Computed values

Ti2HfSi2 (No. 127), Hf_Ti[0], relative to the pure elements, supercell of 30 atoms; DFT-PBEsol; energy of formation: 0.1 eV
Mo3B2 (No. 127), Zn_Mo (6-fold site), 1 of 18 replaced; DFT-r2SCAN; energy of substitution: 2.1 eV
ordered Ta0.5Nb1.5CN (No. 187), (11-20) face, 6.0 Å thick layer; r2SCAN+SOC (remark: doubtful: it includes the strain energy of another functional's geometry); E_surf: 3.0 J m⁻²
hexagonal WC (No. 187), Lu_W, 1 of 18 replaced; PET-OMAD-S (machine-learned potential); energy of substitution: 1.7 eV
Si2CSn (No. 10); DFT (LDA); calculated VBM–CBM gap: 0.0 eV
WTiP2 (No. 164), (11-20) face, 11.2 Å thick layer; TM; E_vac − E_F: 4.4 eV
Al3CoRhIr (No. 99), (110) face, 8.3 Å thick layer; r2SCAN+rVV10; E_surf: 2.5 J m⁻²
Ga3Pt5 (No. 55); DFT-PBEsol; formation energy from the elements: -0.6 eV atom⁻¹
AlRu2Sc3 (No. 123); optB88-vdW; DOS within ~0.2 eV of E_F: 0.514 states/eV per atom
TaPt (P4/nmm), neutral Ta vacancy, 32-atom cell; r2SCAN+SOC; DOS within ~0.4 eV of E_F: 0.533 states/eV per atom
ordered RuGe0.25Si0.75 (No. 123), (110) face, 10.4 Å thick layer; SG4; DOS within ~0.2 eV of E_F: 0.378 states/eV per atom
CrThS3 (No. 62), (100) face, 10.6 Å thick layer; DFT-HSE06 (remark: not the ground state; doubtful: it includes the strain energy of another functional's geometry); E_surf: 0.5 J m⁻²
AuAsO3 (No. 12); HISS+SOC; electron effective mass: 0.41 m0
HfSnPtS6, Sb substituting for Pt in a sheet, 1 in 4; DFT (LDA) (remark: doubtful: the moment doesn't fit the electron count, so bands are partly filled on this k-mesh); total magnetic moment per cell: 0.500 μ_B; largest local magnetic moment (spin contribution): 0.068 μ_B
orthorhombic RuB2; DFT-r2SCAN; lattice parameter a: 2.870 angstrom; cell parameter along the b axis: 4.646 angstrom; length of lattice vector c: 4.040 angstrom; density ρ: 7.564 g/cm3; mean nearest-neighbor separation: 1.933 angstrom; shortest interatomic distance: 1.822 angstrom; vs expt.: a = 4.646, b = 2.866, c = 4.046 Å (orthorhombic, powder XRD, on the paper's own axes), density 7.567 g/cm³ (X-ray)
YBaB12 (No. 225), La_Ba, 1 of 4 replaced; DFT-HSE06; energy of substitution: -0.9 eV
Ga2Ni5Pt2 (No. 12), (110) face, 10.1 Å thick layer; DFT-HSE06; DOS within ~0.2 eV of E_F: 0.594 states/eV per atom
MoW2Ta2N5 (No. 187), Hf_Ta, 1 of 8 replaced; SevenNet-0 (machine-learned potential); energy of substitution: -1.1 eV
ErRbO2 (No. 166); MS1; largest local magnetic moment (spin contribution): 2.883 μ_B
Zn2Ag2Sr3P4 (No. 164), Si_P (4-fold site), 1 of 16 replaced; DFT-PBEsol; energy of substitution: 1.3 eV
MoAl5 (P6322), Cd substituting for Mo, 1 in 6; BEEF-vdW; DOS within ~0.4 eV of E_F: 0.297 states/eV per atom
GaAlZnSe4 (No. 74); DFT (LDA); hole conductivity effective mass (directional harmonic mean): 0.517 m0
GaAl2N3 (P31m), (10-10) surface, 14.1 Å film; SevenNet-l3i5 (machine-learned potential); E_surf: 1.9 J m⁻²
HgB2C8N8 (No. 164), sheet, 2-layer slab; HSE06+D3; calculated VBM–CBM gap: 6.2 eV
Al2Rh2Ca (No. 127), (100) face, 7.4 Å thick layer; r2SCAN+rVV10; E_vac − E_F: 4.5 eV
AuLaAs (No. 156), (11-20) face, 6.6 Å thick layer; DFT-r2SCAN (remark: doubtful: it includes the strain energy of another functional's geometry); E_surf: 0.9 J m⁻²
SnFe5 (No. 12), (110) face, 14.2 Å thick layer; DFT-r2SCAN; mean nearest-neighbor separation: 2.470 angstrom; extent of the slab's atomic coordinates along the surface normal: 13.02 angstrom; shortest interatomic distance: 2.361 angstrom
Mo2WNb3 (No. 8), (010) face, 6.4 Å thick layer; optB88-vdW; DOS within ~0.2 eV of E_F: 1.113 states/eV per atom
ordered BeSiAs0.5P1.5 (No. 5); DFT (LDA); hole conductivity effective mass (directional harmonic mean): 0.272 m0
Ru3RhAl4 (P4/mmm), Sn substituting for Al (next to 4 Rh and 4 Ru), 1 in 16; AM05 (remark: doubtful); DOS within ~0.4 eV of E_F: 0.564 states/eV per atom
CaTiN2 (Pmmn), (100) surface, 5.4 Å film; PET-OMAD-S (machine-learned potential); E_surf: 1.4 J m⁻²
Mn6Fe2Co3Ge (Amm2); DFT-r2SCAN (remark: doubtful: it includes the strain energy of another functional's geometry); ΔE_mix vs. Cmmm Mn6Co5Ge and Cmmm Mn6Fe5Ge: -2.695 meV atom⁻¹